First-principles data

Ti4Rh4SnSb3 (space group P-43m), compare: mixture
functional: DFT-PBEsol
GGA-PBEsol bandgap Eg: 0.00 eV

BiYZr (space group I4/mmm)
functional: r²SCAN+rVV10
elastic shear modulus: 43 GPa
Young's modulus (Y): 109 GPa

InVO4 (space group Cmcm)
functional: G0W0 from r²SCAN
calculated Eg,dir − Eg (G0W0, no excitonic effects): 0.00 eV

TiRhAs (space group Pnma)
functional: DFT (r2SCAN)
E_f: -0.97 eV atom⁻¹

CaNi₃Zn₂ (space group Cmmm)
functional: DFT (r2SCAN)
E_f: -0.25 eV atom⁻¹

Rb2Cd2O3 (space group P21/c)
functional: hybrid DFT (HSE06)
calculated VBM–CBM gap: 1.95 eV

CGa₃GeN₃ (space group Pm)
functional: HSE06 (on a learned potential's structures, which DFT didn't relax again where its forces were small, with any size correction from that potential's own relaxations, and in HSE06's lattice)
lowest barrier to long-range interstitial Cu migration with the HSE06 hybrid functional: 0.861 eV

1T-rhodium ditelluride (space group P3̄m1)
functional: r²SCAN+rVV10
crystallographic density Dx: 8.24 g cm⁻³
formation energy with respect to competing phases: 37 meV per atom
cohesive energy per atom: 4.02 eV atom⁻¹
DOS at the Fermi level: 0.53 per eV per atom
expt.: density 8.26 g/cm³ (X-ray density)

strontium gallate (space group P2₁/c), start: r²SCAN
functional: G0W0 from r²SCAN
lowest direct QP gap from one-shot GW starting from r2SCAN: 5.89 eV
lowest direct bandgap relative to the fundamental bandgap (one-shot GW from r2SCAN): 0.00 eV

BiMoO₄ (space group Pna2₁)
functional: DFT (r2SCAN)
E_f: -1.78 eV atom⁻¹

Cu₃Ti (space group Pm3̄m)
functional: r²SCAN+rVV10
mean atomic volume: 12.9 A^3/atom

CrPd₂₃Sb₁₂Te₁₂ (space group R3)
functional: DFT (r2SCAN)
crystallographic density Dx: 8.92 g cm⁻³
formation energy with respect to competing phases: 22 meV per atom
cohesive energy per atom: 3.63 eV atom⁻¹
DOS at the Fermi level: 0.45 per eV per atom

CaGe₂Pd₂ (space group I4/mmm), (103) slab
functional: DFT (r2SCAN)
surface energy σ: 0.88 J m-2

Cu7Cr8VO32 (space group P-1)
functional: r²SCAN+U
elastic shear modulus: 37 GPa
Young's modulus (Y): 97 GPa

trigonal tellurium (space group P3₁21), Al in an interstitial position (Alᵢ)
functional: the study of a defect (r²SCAN+rVV10, against HSE06's band edges)
defect formation energy at mid-gap under the most favorable growth conditions: 2.34 eV
midgap interstitial formation energy E_form relative to the elemental phase: 1.00 eV

MnPt5As (space group P4/mmm)
functional: DFT (r2SCAN)
maximum local moment m_max: 4.20 μ_B
spontaneous magnetization: 0.50 T
absolute spin polarisation at the Fermi level: 21 %
lowest energy among non-FM spin configurations, referenced to FM: 20 meV per magnetic atom
expt.: saturation moment per atom 0.5059 μB (tetragonal MgPt5As-type, powder, 1.8 K, field-dependent magnetisation)

Ba₂O (space group R3̄m)
functional: r²SCAN+rVV10
remark: the magnetic order is undecided
maximum local moment m_max: 0.04 μ_B
spontaneous magnetization: 0.03 T
absolute spin polarisation at the Fermi level: 38 %

AsBi₃Ga₄ (space group I4̄2m)
functional: r²SCAN+rVV10
elongation of the equilibrium crystal shape: 1
degree of flatness of the equilibrium particle shape: 1
Wulff area fraction of the main facet family: 64 %
Wulff-averaged surface energy: 0.571 J m-2
formation energy at a particle size of 5 nm: 0.056 eV atom⁻¹
equilibrium morphology sphericity: 0.91

NaO₆WYZn (space group P2₁), neutral O vacancy (VO)
functional: DFT (r2SCAN)
vacancy-induced Δμ_tot: 0.00 μ_B

AgGaSe₃Zn (space group I4̄2d)
functional: HSE06+D3
calculated VBM–CBM gap: 1.66 eV

Co₂FeMn (space group Fm3̄m), (331) slab
functional: DFT (r2SCAN)
workfunction: 4.32 eV

BiCuTe₂ (space group Pnma), neutral Bi vacancy (VBi)
functional: DFT (r2SCAN)
vacancy-induced Δμ_tot: 0.00 μ_B

gadolinium disilicate (space group P2₁/c), Mg in an interstitial position (Mgᵢ)
functional: DFT (r2SCAN)
volume change on inserting one Mg atom: 26.2 Å3
change in total magnetic moment of the cell on adding one Mg atom: 0.08 μ_B

Hf6CN2 (space group P-31m), (311) surface
functional: DFT (r2SCAN)
workfunction: 3.67 eV

Mn₄Ni₁₅Sb (space group P4/mmm), (001) slab
functional: DFT (r2SCAN)
DFT-r2SCAN H₂O adsorption energy: -0.54 eV
DFT-r2SCAN NH₃ adsorption energy: -0.84 eV
H₂O adsorption energy minus NH₃ adsorption energy with the r2SCAN meta-GGA functional: 0.291 eV

NbWO5 (space group C2/c)
functional: r²SCAN+U
maximum local moment m_max: 0.42 μ_B
spontaneous magnetization: 0.00 T
lowest energy among non-FM spin configurations, referenced to FM: -1 meV per magnetic atom

M-type yttrium orthotantalate, Li in an interstitial position (Liᵢ)
functional: the study of a defect (r²SCAN, against HSE06's band edges, with one trapped carrier's self-interaction removed)
defect formation energy at mid-gap under the most favorable growth conditions: -0.32 eV
midgap interstitial formation energy E_form relative to the elemental phase: -1.38 eV

RbSe₃Tl (space group P2₁/c), (010) slab
functional: DFT (r2SCAN)
surface energy σ: 0.10 J m-2

MgSn₂Y (space group I4̄2m), (100) slab
functional: DFT (r2SCAN)
workfunction: 4.17 eV

hafnium molybdate (space group C2/m)
functional: hybrid DFT (HSE06)
calculated smallest valence-to-conduction band separation at the same k-point: 4.52 eV

NbNiO₆Sr₂ (space group I4/m)
functional: DFT (r2SCAN)
mean atomic volume: 12.0 A^3/atom

HoFe3(BO3)4 (space group R32)
functional: r²SCAN+U
remark: 4f moments left out
magnetization M: 0.00 μB/atom